DFT results

r²SCAN predicts that trigonal K₃H₂Br in P-3m1, no. 164 has a crystallographic density Dx of 2.014 g cm⁻³, a mean NN distance of 2.970 Å, a cell parameter a of 4.254 Å, a length of lattice vector c of 10.48 Å and an average distance from the Br site to its 6 nearest neighbors of 3.219 Å.

r²SCAN gives orthorhombic HfCu₃Se₂S₂ in Cmm2, no. 35 a crystallographic density Dx of 5.555 g cm⁻³, a mean NN distance of 2.401 Å, a cell parameter a of 7.921 Å, a length of lattice vector b of 7.943 Å, a length of lattice vector c of 5.618 Å and an average bond length from S to its 4 closest atoms of 2.367 Å.

In experiments on NbRhSn (F-43m), the density is 9.06 g/cm³ (AgAsMg type, powder, X-ray density) and a = 6.132 Å (diffraction). r²SCAN gives NbRhSn half-Heusler a crystallographic density Dx of 8.914 g cm⁻³, a mean NN distance of 2.670 Å, a cell parameter a of 6.165 Å and an average distance from the Nb site to its 4 nearest neighbors of 2.670 Å.

When unstrained RhAl (Pm-3m) is measured, the density is 8.1 g/cm³ (X-ray). r²SCAN predicts that B2 RhAl in Pm-3m (-2% biaxial strain in the (110) plane) has a crystallographic density Dx of 8.382 g cm⁻³, a mean NN distance of 2.527 Å, a shortest Al–neighbor distance in the first coordination shell of 2.527 Å, a maximum first-shell Al–neighbour separation r_max of 2.587 Å and a strain component in the direction normal to (110) of 1.472 %.

PBEsol gives YScAg2 in P4/mmm a crystallographic density Dx of 6.847 g cm⁻³, a mean NN distance of 3.020 Å, an average bond length from Y to its 8 closest atoms of 3.020 Å and an average bond length from Sc to its 8 closest atoms of 3.020 Å.

r²SCAN predicts that Ba2AlNbO6 in Fm-3m has a crystallographic density Dx of 6.429 g cm⁻³, a mean NN distance of 2.146 Å, a cell parameter a of 7.973 Å and an average bond length from Ba to its 12 closest atoms of 2.819 Å.

r²SCAN gives Hf5ZrC2 in C2/m a crystallographic density Dx of 11.36 g cm⁻³, a mean NN distance of 2.262 Å, a cell parameter a of 5.624 Å, a length of lattice vector b of 9.802 Å, a length of lattice vector c of 5.624 Å and a conventional-cell β of 108.1 °.

r²SCAN predicts that orthorhombic HgGe₂Sn₂Te₅ in Imm2, no. 44 has a crystallographic density Dx of 6.915 g cm⁻³, a mean NN distance of 2.989 Å, a cell parameter a of 4.344 Å, a length of lattice vector b of 6.091 Å, a length of lattice vector c of 22.17 Å and an average distance from the Ge site to its 6 nearest neighbors of 3.039 Å.